Computed values

Within HSE06, In2Al3As4Sb (space group R3m) (at the lattice parameters of In2Al3P4Sb) is found to have a computed E_gap of 1.46 eV.
Within GW (G₀W₀@r2SCAN), RbCrF6 (space group R-3) (under biaxial strain of -3.6% in the (0001) plane, other dimensions fixed) is found to have a computed E_gap of 3.04 eV.
Within evGW0@r2SCAN, Na2CaCl4 (space group C2/m) is found to have a computed E_gap of 8.59 eV.
Within SG4, LiSr2CuO4 (space group P4/mmm) (on the lattice of LiSr2AgO4) (remark: doubtful: the gap is so narrow that the bands may be crossed or inverted) is found to have a computed E_gap of 0.14 eV.
Within LDA, HfNb4 (space group Fmmm) is found to have a computed E_gap of 0.00 eV.
HgPbS2 (space group P-4m2) was studied in HSE06, where its computed E_gap equals 1.21 eV.
Ca3In2Al (space group Cmmm) (at the lattice parameters of Ca3In2Sn) was studied in HSE06, where its computed E_gap equals 0.00 eV.
Within r2SCAN, GaSF (space group R3m) (2 GPa) is found to have a computed E_gap of 3.92 eV.
Within AM05, RuCuGa2 (space group P4/mmm) is found to have a computed E_gap of 0.00 eV.
Within HSE06, Ti4AlAsN2 (space group P-6m2) is found to have a computed E_gap of 0.00 eV.
Within HSE06, Sc6YN7 (space group I4/mmm) is found to have a computed E_gap of 0.88 eV.
Within Hartree-Fock, In2AlNAs2 (space group I-4m2) (under biaxial strain of +1% in the (001) plane, other dimensions fixed) is found to have a computed E_gap of 5.52 eV.
rock-salt tin telluride (space group Fm-3m) (-2.25% axial strain along [001] at fixed cross-section) was studied in HISS, where its computed E_gap equals 0.23 eV. When unstrained SnTe (rock salt, Fm-3m) is measured, the band gap is 0.18 eV.
Within MGGAC, YLaAgCu (space group F-43m) is found to have a computed E_gap of 0.00 eV.
MgZn4S3Te2 (space group Imm2) (+2% [100] uniaxial strain) was studied in RS-DDH, where its computed E_gap equals 2.25 eV.
Within HSE06, Ge2N2O (space group Cmc21) (under biaxial strain of +1.6% in the (001) plane, other dimensions fixed) is found to have a computed E_gap of 4.28 eV.
In3AlAs3Sb (space group Pmm2) was studied in optB88-vdW, where its computed E_gap equals 0.00 eV.
Hf2VSe4Te2 (space group P3m1) (at the lattice parameters of Hf2SnSe4Te2) was studied in r2SCAN+rVV10, where its computed E_gap equals 0.00 eV.
Within revM11, CuInSTe (space group I212121) is found to have a computed E_gap of 5.14 eV.
Within evGW0@r2SCAN, SrH2SnO2BrCl (space group Cm) is found to have a computed E_gap of 4.80 eV.
hexagonal Sb2Te (space group P-3m1) (+0.75% biaxial strain in the (10-10) plane) was studied in HSE06+D3(BJ), where its computed E_gap equals 0.00 eV.
Within LDA, Mg2SSe (space group P-4m2) (+0.5% biaxial strain parallel to (100)) is found to have a computed E_gap of 2.55 eV.
tungsten trisulfide (WS3) (space group P4/ncc) was studied in HISS, where its computed E_gap equals 2.18 eV.
Within r2SCAN, AlB2P2As (space group I-4m2) (-1.5% biaxial strain parallel to (100)) is found to have a computed E_gap of 0.62 eV.